formula	symmetry	system	measured	functional	remark	result
scheelite-type calcium molybdenum oxide	-	-	-	HSE06 hybrid DFT	-	conduction-band effective mass 2.60 m0
MoCo5	Cmmm	-1.5% biaxial strain in the (100) plane	-	PBEsol+DMFT	-	largest long-lived d-shell local moment in the paramagnetic state 0.520 Bohr magnetons; max. d-shell μ_inst 1.774 Bohr magnetons; quasiparticle mass enhancement 1.770
Ti5Mo4	P-3m1	-	-	r2SCAN meta-GGA	-	a 4.586 Å; unit-cell parameter c 7.946 Å; ρ 7.151 g/cm3; mean NN distance 2.528 Å; distance from titanium to the closest atom in its first coordination shell 2.511 Å; maximum first-shell bond length around titanium 3.248 Å
MgCoSn	P4/nmm	on the lattice of MgCoGe	-	r2SCAN meta-GGA	-	density of states within about 0.2 eV of the Fermi energy 0.384 states/eV per atom; C11 267.6 GPa; C12 139.1 GPa; C13 95.42 GPa; C33 266.4 GPa; C44 -0.15 GPa
barium indium oxide (Ba2In2O5)	P2_1/c	-	Ba2In2O5 (Ima2): optical gap = 2.94 eV (at an unstated temperature, by diffuse reflectance spectroscopy, on a polycrystal)	HSE06 hybrid DFT	-	calculated Eg (direct) 3.505 eV; median photon energy hν for optical transitions 9.437 eV
CaSn2O5	C2/c	-	-	vdW-DF-cx	-	conduction-band effective mass 0.29 m0
Ag8In3Au	R3m	-	-	PET-MAD-S 1.6 (machine-learned potential)	-	atomic volume 19.7 A^3/atom
Mn2CrGeS6	R3	-	-	DFT (PBEsol)	-	E_f -0.55 eV/atom
Au5Cu	P-62m	-	-	r²SCAN+D4	-	density of states within about 0.2 eV of the Fermi energy 0.290 states/eV per atom
Y2WMoGe2C	Cm	-	-	PET-OMAD-S (machine-learned potential)	-	atomic volume 17.6 A^3/atom
SnPt2S3Se3	P3m1	-	-	DD-RSH-CAM+SOC	-	calculated Eg (direct) 1.443 eV
Be3HgTe4	P-43m	-	-	SevenNet-0 (machine-learned potential)	-	GH 17.99 GPa; Hill Young's modulus EH 48.34 GPa; C11 67.97 GPa; C12 43.14 GPa; C44 23.07 GPa; Poisson's ratio (Hill) 0.343
zinc telluride (ZnTe)	P6_3/mmc	-	ZnTe (F-43m): volume = 28.22 Å³/atom (diffraction)	r2SCAN meta-GGA	doubtful: it relaxed to a cell whose proportions differ from the given one's by over 8%	atomic volume 30.4 A^3/atom
Nb3P2	P4/mbm	-	-	DFT-LDA	-	atomic volume 14.9 A^3/atom
FeRh4AuGa2	P4/mmm	-1.5% biaxial strain in the (001) plane	-	DFT-LDA	-	magnetic moment 0.47 μB/atom
Ba4Sn2As5	P2/m	-	-	DFT (PBEsol)	-	atomic volume 30.0 A^3/atom
Zr3AlSe	Cmcm	on the lattice of Zr3AlS	-	r2SCAN meta-GGA	-	density of states within about 0.2 eV of the Fermi energy 0.712 states/eV per atom
C10H20MgO12	P-1	at 1.5 GPa	C10H20MgO12 (P-1) at ambient pressure: volume = 8.84 Å³/atom (296 K, diffraction)	PET-OMat-S+D3(BJ) (machine-learned potential)	-	atomic volume 8.0 A^3/atom
Ge3SSe3Te2	P3m1	-	-	r²SCAN+D3(BJ)	-	atomic volume 23.9 A^3/atom
Ca2TeF2	P-3m1	-1% biaxial strain in the (11-20) plane	-	DD-r²SCANH	-	calculated Eg (direct) 3.307 eV
Zr2CoGe2	C2/m	at 20 GPa	-	DFT (PBEsol)	-	density of states within about 0.2 eV of the Fermi energy 0.525 states/eV per atom
ScIrPdB2	I-4m2	-	-	DFT-LDA	doubtful: it includes the strain energy of another functional's geometry	E_f -0.60 eV/atom
tetragonal Mo2B	I4/mcm	+0.5% biaxial strain in the (001) plane	unstrained Mo2B (CuAl2 type, I4/mcm): a = 5.543, c = 4.735 Å; unstrained Mo2B (I4/mcm): density = 9.31 g/cm³ (X-ray density)	r2SCAN meta-GGA	-	a 5.574 Å; unit-cell parameter c 4.733 Å; ρ 9.156 g/cm3; mean NN distance 2.378 Å; distance from molybdenum to the closest atom in its first coordination shell 2.384 Å; maximum first-shell bond length around molybdenum 3.029 Å
Ni2CuSn4	R-3m	-	-	optPBE-vdW	-	atomic volume 19.7 A^3/atom
C10H10F6ClN2P	C2/m	-	-	HSE06+D3	doubtful	orientationally averaged effective hole mass (harmonic average) 7.555 m0
Ge2Bi2Se5	-	sheet, -0.5% biaxial strain in its plane	-	HSE06 hybrid DFT	-	calculated bandgap 1.10 eV
Cu3AgHf2S4Se2	P1	-	-	PET-OMat-S (machine-learned potential)	without LO-TO splitting	top zone-centre optical mode 380 cm⁻¹
B20 CoGe	P213	-0.75% biaxial strain in the (111) plane	-	r2SCAN meta-GGA	-	E(ε) − E(0) 1.522 meV atom⁻¹; ⟨σ∥⟩ (tension positive) -2.581 GPa
Pd5Sn	Pmmn	-	-	revTPSS	doubtful: it includes the strain energy of another functional's geometry	E_f -0.42 eV/atom
CClSb	I4mm	at 1.5 GPa	-	MS0	-	orientationally averaged effective hole mass (harmonic average) 0.993 m0
CoAl6Ge2	P-62m	P-62m order with 42% unlike pairs	-	r2SCAN meta-GGA	-	density of states within about 0.4 eV of the Fermi energy 0.357 states/eV per atom
Na3NO3Se	R3c	-	-	DFT (PBEsol)	-	GH 14.51 GPa; Hill Young's modulus EH 38.27 GPa; C11 42.47 GPa; C12 25.97 GPa; C13 28.55 GPa